Calculated properties

compound; symmetry; case; theory; remark; result; experiment
TiAg₃NaSe₄; P4̄3m, #215; antimony replacing selenium (SbSe), 1 in 16; DFT-HSE06; -; "theoretical widest band gap in the vicinity of the Fermi level 1.817 eV; theoretical HOMO-LUMO energy gap ΔE_HL 0.000 eV"; -
Cs₂SeF₂Cl₄; I4/mmm, #139; sulfur replacing chlorine (SCl), 1 in 16; vdW-DF-cx; -; "theoretical widest band gap in the vicinity of the Fermi level 2.296 eV; theoretical HOMO-LUMO energy gap ΔE_HL 0.157 eV"; -
rocksalt MgSe; -; tin replacing magnesium (SnMg), 1 in 27; mTASK; -; "theoretical widest band gap in the vicinity of the Fermi level 3.490 eV; theoretical HOMO-LUMO energy gap ΔE_HL 3.490 eV"; undoped MgSe (zinc blende, F-43m): band gap 4.05 eV (300 K)
chalcopyrite CdSiAs₂; -; selenium replacing arsenic (SeAs), 1 in 16; WC; -; "theoretical widest band gap in the vicinity of the Fermi level 0.353 eV; theoretical HOMO-LUMO energy gap ΔE_HL 0.000 eV"; CdSiAs2 (chalcopyrite, I-42d): band gap 1.52 eV (300 K, direct, undoped)
AlGa₅N₆; C222, #21; neutral gallium monovacancy (VGa) (site 1 of 3), 24-atom cell; DFT-HSE06; doubtful: the cell, or its vacuum, may be too small for this result; "theoretical widest band gap in the vicinity of the Fermi level 1.193 eV; theoretical HOMO-LUMO energy gap ΔE_HL 1.193 eV; M_tot per cell 1 Bohr magnetons; max. atomic spin moment m_s 0.428 Bohr magnetons"; -
Sn₂La₂O₇ pyrochlore; -; germanium replacing oxygen (GeO) (next to 2 Sn), 1 in 28; DFT-PBEsol; -; "theoretical widest band gap in the vicinity of the Fermi level 1.133 eV; theoretical HOMO-LUMO energy gap ΔE_HL 0.781 eV"; undoped Sn2La2O7 (cubic, Fd-3m): optical gap 3.93 eV (hydrothermal powder, 13 nm crystallites, from absorption edge, UV-vis diffuse reflectance)
ZnLiCl₃; C2/m, #12; -; HSEsol; -; "theoretical widest band gap in the vicinity of the Fermi level 5.782 eV; theoretical HOMO-LUMO energy gap ΔE_HL 5.782 eV"; -
chalcopyrite AlCuSe₂; I4̄2d, #122; indium replacing copper (InCu), 25% In; DFT-r2SCAN; -; "theoretical widest band gap in the vicinity of the Fermi level 0.237 eV; theoretical HOMO-LUMO energy gap ΔE_HL 0.000 eV"; undoped AlCuSe2 (I-42d): band gap 2.61 eV (diffuse reflectance)
Mg2ZnO3; Cmmm; -; DD-RSH-CAM; -; "theoretical widest band gap in the vicinity of the Fermi level 6.093 eV; theoretical HOMO-LUMO energy gap ΔE_HL 6.093 eV"; -
ZrI₂Cl; Amm2, #38; -; revM06; doubtful; theoretical widest band gap in the vicinity of the Fermi level 2.632 eV; -
zircon-type ZrSiO₄; -; vanadium replacing silicon, 1 in 8; DD-r2SCANH; doubtful; theoretical widest band gap in the vicinity of the Fermi level 3.999 eV; undoped ZrSiO4 (body-centred tetragonal, I41/amd): band gap 6.5 eV (approximate experimental value)
AgAuF₆; P312, #149; neutral interstitial copper atom (Cuᵢ), 24-atom cell; DFT-HSE06; doubtful; theoretical widest band gap in the vicinity of the Fermi level 0.782 eV; -
Mg4PbSe5; Imm2; -; DFT (LDA); -; "theoretical widest band gap in the vicinity of the Fermi level 1.496 eV; theoretical HOMO-LUMO energy gap ΔE_HL 1.496 eV"; -
FeRaLiF₆; P312, #149; -; DFT-HSE06; -; "theoretical widest band gap in the vicinity of the Fermi level 5.328 eV; theoretical HOMO-LUMO energy gap ΔE_HL 5.328 eV; max. atomic spin moment m_s 4.262 Bohr magnetons"; -
Mo₂S₂SeTe; -; phosphorus replacing selenium (PSe) in a sheet, 1 in 6; DFT-r2SCAN; -; "theoretical widest band gap in the vicinity of the Fermi level 0.977 eV; theoretical HOMO-LUMO energy gap ΔE_HL 0.249 eV"; -
SC16 GaAs; Pa3̄, #205; chlorine replacing arsenic (ClAs), 1 in 16; r2SCAN+rVV10; -; "theoretical widest band gap in the vicinity of the Fermi level 0.274 eV; theoretical HOMO-LUMO energy gap ΔE_HL 0.274 eV"; undoped GaAs (cubic, F-43m): band gap 1.4 eV (298 K)
WO₃; P4̄2₁m, #113; ruthenium replacing tungsten (RuW), 1 in 8; DFT-HSE06; doubtful: the cell isn't fully relaxed; "theoretical widest band gap in the vicinity of the Fermi level 1.123 eV; theoretical HOMO-LUMO energy gap ΔE_HL 1.123 eV; M_tot per cell 2 Bohr magnetons; max. atomic spin moment m_s 0.905 Bohr magnetons"; undoped WO3 (monoclinic, P21/c): band gap 2.8 eV
MgCdTe2; Pmc21; -; evGW@r2SCAN; -; "theoretical widest band gap in the vicinity of the Fermi level 2.698 eV; theoretical HOMO-LUMO energy gap ΔE_HL 2.698 eV"; -
BeO; P63/m; neutral He interstitial, 36-atom cell; DFT-r2SCAN; -; "theoretical widest band gap in the vicinity of the Fermi level 7.448 eV; theoretical HOMO-LUMO energy gap ΔE_HL 7.448 eV"; undoped BeO (P63mc): band gap 10.5 eV
Zn₃CdMg₂Te₆; P1, #1; neutral zinc monovacancy (VZn) (site 2 of 3), 24-atom cell; r2SCAN+rVV10; doubtful: the moment doesn't fit the electron count, so bands are partly filled on this k-mesh; "theoretical widest band gap in the vicinity of the Fermi level 1.637 eV; theoretical HOMO-LUMO energy gap ΔE_HL 0.000 eV"; -
HgCdGeSe₄; I4̄, #82; -; DFT-HSE06; -; "theoretical widest band gap in the vicinity of the Fermi level 1.611 eV; theoretical HOMO-LUMO energy gap ΔE_HL 1.611 eV"; -
GaIn₄P₃Sb₂; I4̄m2, #119; neutral antimony monovacancy (VSb), 30-atom cell; DFT-HSE06; -; "theoretical widest band gap in the vicinity of the Fermi level 0.742 eV; theoretical HOMO-LUMO energy gap ΔE_HL 0.000 eV"; -
Zn₄Cd₄S₇Te; Pm, #6; aluminum replacing zinc (AlZn) (site 1 of 4), 1 in 8; TM; -; "theoretical widest band gap in the vicinity of the Fermi level 0.494 eV; theoretical HOMO-LUMO energy gap ΔE_HL 0.000 eV"; -
Au3NbTe4; P-43m; -; DFT-HSE06; -; "theoretical widest band gap in the vicinity of the Fermi level 1.610 eV; theoretical HOMO-LUMO energy gap ΔE_HL 1.610 eV"; -
delafossite CuInO2; R-3m; Rh substituting for In, 1 in 7; HISS; -; "theoretical widest band gap in the vicinity of the Fermi level 2.922 eV; theoretical HOMO-LUMO energy gap ΔE_HL 2.922 eV"; -
SiO₂; Pnnm, #58; gallium replacing silicon (GaSi), 1 in 16; DFT-HSE06; -; "theoretical widest band gap in the vicinity of the Fermi level 5.010 eV; theoretical HOMO-LUMO energy gap ΔE_HL 2.059 eV; M_tot per cell 1 Bohr magnetons; max. atomic spin moment m_s 0.428 Bohr magnetons"; undoped SiO2 (amorphous, fused silica): band gap 9.0 eV (298 K)
InPO4; I41/amd; Si substituting for In, 1 in 8; DFT-PBEsol; -; "theoretical widest band gap in the vicinity of the Fermi level 2.675 eV; theoretical HOMO-LUMO energy gap ΔE_HL 0.000 eV"; undoped InPO4 (orthorhombic, Cmcm): band gap 4.5 eV
Cu₄Y₄K₂Se₉; C2/m, #12; -; DFT-HSE06; -; "theoretical widest band gap in the vicinity of the Fermi level 1.618 eV; theoretical HOMO-LUMO energy gap ΔE_HL 1.618 eV"; -
Cd5Hg3Te8; P-4; -; DD-r2SCANH+SOC; -; "theoretical widest band gap in the vicinity of the Fermi level 0.705 eV; theoretical HOMO-LUMO energy gap ΔE_HL 0.705 eV"; -
ScYAs₂O₈; I4̄m2, #119; -; DFT-HSE06; -; "theoretical widest band gap in the vicinity of the Fermi level 6.018 eV; theoretical HOMO-LUMO energy gap ΔE_HL 6.018 eV"; -
Sn₂Zn₂P₃Sb; C2, #5; silicon replacing antimony (SiSb), 1 in 4; DFT-HSE06; doubtful: the k-mesh, or the interpolation on it, may be too coarse; theoretical widest band gap in the vicinity of the Fermi level 0.937 eV; -
ZnCd₅Se₃Te₃; P3m1, #156; phosphorus replacing tellurium (PTe) (site 2 of 3), 1 in 9; DFT-HSE06; -; "theoretical widest band gap in the vicinity of the Fermi level 1.141 eV; theoretical HOMO-LUMO energy gap ΔE_HL 0.000 eV"; -